Computed values

According to r2SCAN, LiZr2ON2 in I4/mmm has a volume per atom of 11.2 Å^3/atom. At the r2SCAN level, ordered Mg0.75Cd0.25Se0.125S0.875 in P3m1 shows a volume per atom of 23.8 Å^3/atom. According to r2SCAN, boron monoxide in P21/c has a volume per atom of 10.5 Å^3/atom. According to r²SCAN+U, ordered Ba0.25Sr0.75MnO3 in P-3m1 has a volume per atom of 11.9 Å^3/atom. At the r2SCAN level, CuB6TeSe in Aea2 shows a volume per atom of 13.9 Å^3/atom. According to r2SCAN, TaCo3 in P63/mmc has a volume per atom of 11.9 Å^3/atom. In experiments on TaCo3 (Pm-3m), the volume is 12.36 Å³/atom (diffraction). According to r²SCAN+rVV10, scheelite-type sodium perrhenate has a volume per atom of 13.3 Å^3/atom. At the r²SCAN+D4 level, HfCu in P4/nmm shows a volume per atom of 16.6 Å^3/atom. According to r2SCAN, Y7In3N2 in Cmmm has a volume per atom of 23.2 Å^3/atom. According to r2SCAN, Sc4Ir7As6 in Im-3m has a volume per atom of 16.1 Å^3/atom. At the r2SCAN level, orthorhombic perovskite SrRhO3 shows a volume per atom of 12.1 Å^3/atom. According to r2SCAN, In2Ga3O6N in P3m1 has a volume per atom of 11.5 Å^3/atom. According to r2SCAN, calcium orthogermanate in Pbca has a volume per atom of 11.7 Å^3/atom. In the lab, Ca2GeO4 (Pnma) shows a volume of 14.46 Å³/atom (295 K, diffraction). According to HSE06+D3, CdBr in P63/mmc has a volume per atom of 29.8 Å^3/atom. According to r2SCAN, Rb3Ag in P-3 has a volume per atom of 71.8 Å^3/atom. At the optB86b-vdW level, Ba4CuGaN4 in Cmmm shows a volume per atom of 21.8 Å^3/atom.